DFT results

Compound; Symmetry; Case; Theory; Result; experiment
barium magnesium sulfide BaMg3S4; P63/mmc; -; DD-RSH-CAM; calculated minimum direct band gap 3.500 eV; -
potassium indium iodide K3InI4; I4/mmm; [100] axis strained uniaxially by +2%; DFT (PBEsol); calculated minimum direct band gap 2.095 eV; -
SiC; P-6m2; -3% uniaxial strain along [0001]; HSE06 hybrid DFT; calculated minimum direct band gap 2.737 eV; unstrained SiC (cubic, F-43m): smallest direct gap 6.0 eV (300 K)
Ruddlesden-Popper distrontium titanate; I4/mmm; -; DSH; calculated minimum direct band gap 4.939 eV; -
baddeleyite-type TiO2; P21/c; -1.5% biaxial strain in the (001) plane; HSE06 hybrid DFT; "calculated minimum direct band gap 4.101 eV; elastic strain energy 5.956 meV per atom; avg. in-plane stress (+ = tension) -6.799 GPa"; unstrained TiO2 (anatase, I41/amd): smallest direct gap 3.98 eV (experiment quoted from earlier work)
ZrSiO4; F-43m; on the lattice of TiSiO4; HSE06 hybrid DFT; calculated minimum direct band gap 6.548 eV; -
barium lanthanum tantalum oxide Ba2LaTaO6; C2/m; -3% biaxial (001) strain at constant perpendicular cell length; evGW0@r2SCAN; calculated minimum direct band gap 5.566 eV; -
lithium tetrathioantimonate; P-43m; -; HISS; calculated minimum direct band gap 2.983 eV; -
Bi2SO6; Ccce; -; evGW@r2SCAN; calculated minimum direct band gap 4.053 eV; -
potassium silver antimonide K3Ag3Sb2; R-3m; -; M08-SO; calculated minimum direct band gap 3.239 eV; -
cesium indium bromide CsInBr2; R-3m; +2.25% biaxial (0001) strain at constant perpendicular cell length; HSE06 hybrid DFT; "calculated minimum direct band gap 3.797 eV; elastic strain energy 3.825 meV per atom; avg. in-plane stress (+ = tension) 0.600 GPa"; -
Cd2Zn3S2Se3; R3m; +2% isotropic strain within the (11-20) plane; DSH; calculated minimum direct band gap 1.759 eV; -